Compound & Symmetry & System & Method & Remark & Result & experiment \\
\hline
CoWP & Pnma & +3% uniaxial strain along [010] & PBEsol & - & density of states within about 0.4 eV of the Fermi level 0.601 states/eV per atom; energy relative to the unstrained cell 8.719 meV/atom; uniaxial stress, positive in tension 8.062 GPa & - \\
HfO$_{2}$Sn & P321 & fixed HfTiO$_{2}$ cell & PBE & - & density of states within about 0.4 eV of the Fermi level 0.342 states/eV per atom & - \\
skutterudite LaOs$_{4}$Sb$_{12}$ & - & - & PBEsol+U & - & density of states within about 0.4 eV of the Fermi level 0.324 states/eV per atom & - \\
Mo$_{2}$SeTe$_{7}$Ti$_{2}$ & P3m1 & ε$_{biax}$ = -2.4% in the (0001) plane, all other strains zero & rev-vdW-DF2 & - & density of states within about 0.4 eV of the Fermi level 0.528 states/eV per atom; energy relative to the unstrained cell 12.84 meV/atom; mean in-plane stress, positive in tension -3.279 GPa & - \\
Si$_{2}$Ta$_{3}$Zr & Pmc2$_{1}$ & biaxially strained by -1.5% in the (001) plane & optB88-vdW & - & density of states within about 0.4 eV of the Fermi level 0.592 states/eV per atom & - \\
CuIrNi$_{2}$ & I4/mmm & - & optB88-vdW & - & density of states within about 0.4 eV of the Fermi level 1.353 states/eV per atom; spin polarisation near the Fermi level -8.76 %; largest spin moment on one atom 0.407 μB & - \\
Mn$_{6}$ScSn$_{6}$ & P6/mmm & - & RPBE & - & density of states within about 0.4 eV of the Fermi level 0.575 states/eV per atom; spin polarisation near the Fermi level -16.46 %; largest spin moment on one atom 2.372 μB & ordered moment 2.15 μB (for Mn, roughly, at 2 K, by neutron diffraction) \\
C$_{2}$NbSi & P3m1 & - & PBE & - & density of states within about 0.4 eV of the Fermi level 0.223 states/eV per atom & - \\
Lu2Bi2AsCl & P3m1 & at 2 GPa & PBE+D3(BJ) & - & density of states within about 0.4 eV of the Fermi level 0.634 states/eV per atom & - \\
B35 FeGe & - & ferromagnetic configuration & PBE & - & density of states within about 0.4 eV of the Fermi level 0.821 states/eV per atom; spin polarisation near the Fermi level -46.70 %; largest spin moment on one atom 1.431 μB & FeGe (P6/mmm): ordered moment 1.6 μB (single crystal, for Fe, 4.2 K, single-crystal neutron diffraction) \\
NbO$_{8}$Si$_{2}$Zr & Amm2 & external pressure of 1.5 GPa & r2SCAN & doubtful & density of states within about 0.4 eV of the Fermi level 0.323 states/eV per atom & - \\
CoRu$_{11}$ & Pmm2 & - & LAK & - & density of states within about 0.4 eV of the Fermi level 0.873 states/eV per atom; spin polarisation near the Fermi level 0.51 %; largest spin moment on one atom 1.961 μB & - \\
Mo5Si3 & I4/mcm & on the lattice of Ta5Si3 & PBE & - & density of states within about 0.4 eV of the Fermi level 1.026 states/eV per atom & - \\
C$_{6}$GeSi$_{7}$ & Cm & external pressure of 8 GPa & r²SCAN+D3(BJ) & - & density of states within about 0.4 eV of the Fermi level 0.143 states/eV per atom & - \\
Sr2TiRuO6 & P4/mbm & -1% biaxial strain in the (001) plane & WC & - & density of states within about 0.4 eV of the Fermi level 0.303 states/eV per atom; spin polarisation near the Fermi level -6.77 %; largest spin moment on one atom 0.845 μB & - \\
Co$_{4}$NbTa & R$\bar{3}$m & ferromagnetic configuration & BLYP & - & density of states within about 0.4 eV of the Fermi level 1.470 states/eV per atom; largest spin moment on one atom 0.000 μB & - \\
FeO$_{4}$Ti & C222 & +1.5% uniaxial deformation along [110] & PBEsol & - & density of states within about 0.4 eV of the Fermi level 0.413 states/eV per atom; largest spin moment on one atom 2.134 μB; energy relative to the unstrained cell 0.938 meV/atom; uniaxial stress, positive in tension 2.213 GPa & - \\
CsCl-type TiZn & - & Pmma before structural optimization & PW91 & - & density of states within about 0.4 eV of the Fermi level 0.762 states/eV per atom; energy relative to the CsCl type structure -0.38 meV/atom & - \\
BPt$_{4}$Y & P6/mmm & - & PBEsol & - & density of states within about 0.4 eV of the Fermi level 0.369 states/eV per atom & - \\
Co$_{2}$Pt$_{3}$Si$_{10}$ & I4/mmm & external pressure of 4.5 GPa & r2SCAN & - & density of states within about 0.4 eV of the Fermi level 0.156 states/eV per atom & - \\
Al$_{8}$TaTi$_{3}$ & Imm2 & biaxially strained by -1% in the (010) plane & PBEsol & - & density of states within about 0.4 eV of the Fermi level 0.465 states/eV per atom; energy relative to the unstrained cell 2.566 meV/atom; mean in-plane stress, positive in tension -2.499 GPa & - \\
SnZr$_2$HfTe$_8$ & Cm, No. 8 & - & LAK & - & density of states within about 0.4 eV of the Fermi level 0.291 states/eV per atom & - \\
NbO$_{8}$Ta$_{2}$W & Imm2 & biaxially strained by -0.8% in the (001) plane & r2SCAN & - & density of states within about 0.4 eV of the Fermi level 0.364 states/eV per atom & - \\
ZrTi2N3 & C2/m & +2.4% biaxial strain in the (010) plane, other dimensions held & LDA & - & density of states within about 0.4 eV of the Fermi level 0.417 states/eV per atom & - \\